First-principles data

formula, space group, method, remark, result, experiment
Ba4Fe2Hf2O11, P4/mmm, r²SCAN, -, magnetic moment per atom 0.00 μB/atom, -
Sr2ThSi4O12, P4/nbm, PBEsol, -, volumetric mass density 4.55 g/cc, -
SmWN3, Pna2_1, HSE06, 4f moments left out, magnetic moment per atom 0.00 μB/atom, -
cadmium(II) telluride, P4_2/mnm, r2SCAN+rVV10, -, cell volume per atom 36.4 A^3/atom, CdTe (F-43m): volume = 34.01 Å³/atom (diffraction)
Cs3Sc8Hf4O8N8(0001) surface, R32, r2SCAN+rVV10, -, WF 2.27 eV, -
La2BeGeO6, Fm-3m, HSEsol, -, computed E_g^dir 4.99 eV; volumetric mass density 7.33 g/cc; energy relative to competing phases 128 meV atom⁻¹, -
ScIn2F7, Cm, r²SCAN, -, cell volume per atom 14.6 A^3/atom, -
ordered In0.5Al0.5Cl2(010) surface, P2_1/c, r²SCAN, -, E_vac − E_VBM 7.32 eV, -